DFT results

- rock-salt PbSe: HSEsol computed band gap E$_{g}$ 0.77 eV [measured: band gap = 0.27 eV (powder, diffuse reflectance)]
- 4H-SiC, input structure: variant 1 in space group P63mc: PBEsol cell volume per atom 10.3 Å³ per atom [measured: SiC (R3m): volume = 10.35 Å³/atom (diffraction)]